Computed values

When MnCd₂I₆ (P-31m) (lattice parameters set to Ca₂MnI₆ values) is calculated with r2SCAN+rVV10, the largest local magnetic moment (spin contribution) is 4.671 μ_B.

When Ni2Ag3 (R-3m) is calculated with PBEsol (remark: doubtful), the largest local magnetic moment (spin contribution) is 0.245 μ_B.

We ran r2SCAN+rVV10 on CrNiF₆ (R-3) and found that its largest local magnetic moment (spin contribution) is 1.823 μ_B.

We ran TASK on KGdTe2 (R-3m) (+0.8% uniaxial strain along [0001]) and found that its largest local magnetic moment (spin contribution) is 6.788 μ_B.

We ran HISS on CoFBr (P2₁/m) (lattice parameters set to CoFCl values) and found that its largest local magnetic moment (spin contribution) is 2.690 μ_B.

When TiYBr₂Cl₄ (P1) is calculated with BEEF-vdW, the largest local magnetic moment (spin contribution) is 0.891 μ_B and the mixing energy relative to YBrCl₂ and TiBrCl₂ in the P1 structure is 16.28 meV atom⁻¹.

We ran PBEsol on full-Heusler Fe₂TiGe (Fm-3m) (lattice parameters set to TiFe₂Si values) and found that its largest local magnetic moment (spin contribution) is 0.000 μ_B.

We ran rSCAN on CaMo2O4 (I41/amd) and found that its largest local magnetic moment (spin contribution) is 2.182 μ_B.

When TaWV2S8 (Pmm2) (+0.8% biaxial strain in the (010) plane) is calculated with HSEsol, the largest local magnetic moment (spin contribution) is 1.440 μ_B.

When SnIrNiTi (I-4m2) is calculated with HSE06, the largest local magnetic moment (spin contribution) is 0.804 μ_B.

We ran r2SCAN+SOC on RuBa₂BO₆ (Fm-3m) (remark: not the ground state) and found that its largest local magnetic moment (spin contribution) is 1.796 μ_B and its magnitude of the largest atomic orbital magnetic moment is 0.028 μ_B.

When NiCo₃F₄Br₄ (Cm) is calculated with r2SCAN, the largest local magnetic moment (spin contribution) is 2.609 μ_B.

We ran HISS on LiMnCl6 (C2/m) (on the lattice of LiTcCl6) and found that its largest local magnetic moment (spin contribution) is 3.415 μ_B.

We ran SCAN+rVV10 on LiFeBr4 (I-4) (remark: doubtful: it relaxed to a cell whose proportions differ from the given one's by over 8%) and found that its largest local magnetic moment (spin contribution) is 3.840 μ_B.

We ran LDA on TlRuBa₂O₆ (Fm-3m) (remark: not the ground state) and found that its largest local magnetic moment (spin contribution) is 1.792 μ_B.

When Pd₂ZrCeSb₂ (C2/m) (uniaxially strained by -3% along [11-20]) is calculated with HSE06, the largest local magnetic moment (spin contribution) is 0.987 μ_B.

When FeHfF6 (R-3m) is calculated with r2SCAN, the largest local magnetic moment (spin contribution) is 3.624 μ_B.

We ran r2SCAN on MgCdMn4Te6 (P3m1) (remark: not the ground state) and found that its largest local magnetic moment (spin contribution) is 4.644 μ_B.

When CrBa₂SbO₆ (Fm-3m) ((111) in-plane biaxial strain of +0.75%) is calculated with PBEsol, the largest local magnetic moment (spin contribution) is 2.495 μ_B, the strain energy per atom is 1.512 meV atom⁻¹ and the mean in-plane stress (negative in compression) is 2.475 GPa.

We ran optB88-vdW+U on MgMnC2O6 (R-3) and found that its largest local magnetic moment (spin contribution) is 4.663 μ_B.

We ran LDA on AlCoIrTa (R3m) ((110) in-plane biaxial strain of -1%) and found that its largest local magnetic moment (spin contribution) is 1.109 μ_B.

Measurements on Mn2SrAs2 (trigonal CaAl2Si2-type, P-3m1) find an ordered moment of 3.6 μB (for Mn, neutron diffraction). When Mn₂SrAs₂ (P-3m1) is calculated with HSE06 (remark: not the ground state; doubtful: it relaxed to a cell whose proportions differ from the given one's by over 8%), the largest local magnetic moment (spin contribution) is 4.605 μ_B.

When hexagonal Gd₂O₃ is calculated with PBEsol, the largest local magnetic moment (spin contribution) is 6.839 μ_B.

When LiSrCuF6 (P312) (+1.5% uniaxial strain along [1-100]) is calculated with PBEsol, the largest local magnetic moment (spin contribution) is 1.128 μ_B, the strain energy per atom is 0.482 meV atom⁻¹ and the uniaxial stress σ (positive in tension) is 0.784 GPa.